First-principles data

YBiO3 (R3c)
functional: HSEsol
volume: 15.5 Å³/atom

WMoSe3S (P3m1)
functional: rev-vdW-DF2
volume: 19.9 Å³/atom

tetragonal zircon bismuth vanadate (I4_1/amd)
functional: r²SCAN+rVV10
volume: 14.2 Å³/atom
measured: volume = 14.63 Å³/atom (diffraction)

ZnB3As3Se (R3m)
functional: DFT-r2SCAN
volume: 15.9 Å³/atom

ZrN (R-3m)
functional: DFT-r2SCAN
volume: 12.1 Å³/atom
measured: ZrN (Fm-3m): volume = 11.99 Å³/atom (diffraction)

Sc2O3 (R-3c)
functional: DFT-HSE06
volume: 11.6 Å³/atom
measured: Sc2O3 (Ia-3): volume = 11.96 Å³/atom (diffraction)

KBa7Fe2Ti3Nb3O24 (R3m)
functional: r²SCAN+U
volume: 13.2 Å³/atom

PbInSeI (Pmn2_1)
functional: r²SCAN+rVV10
volume: 32.3 Å³/atom

ZrNb2Sn (P4_2/mmc)
functional: DFT-r2SCAN
volume: 19.8 Å³/atom

CuAlS2 (copper aluminum disulfide) (Pna2_1)
functional: DFT-r2SCAN
volume: 18.4 Å³/atom
measured: CuAlS2 (I-42d): volume = 18.38 Å³/atom (diffraction)

ThTe (thorium monotelluride) (Fm-3m)
functional: r²SCAN+rVV10
volume: 31.2 Å³/atom
measured: ThTe (Pm-3m): volume = 28.02 Å³/atom (diffraction)

Mn3Al5 (I4/mmm)
functional: DFT-r2SCAN
volume: 14.1 Å³/atom

AcHO (Pnma)
functional: DFT-r2SCAN
volume: 16.6 Å³/atom

Ge3SiTe6 (R3)
functional: r²SCAN+rVV10
volume: 33.5 Å³/atom

HfPd5Al2 (I4/mmm)
functional: DFT-r2SCAN
volume: 14.9 Å³/atom

LiCaAlN2 (P2_1/c)
functional: r²SCAN+rVV10
volume: 11.3 Å³/atom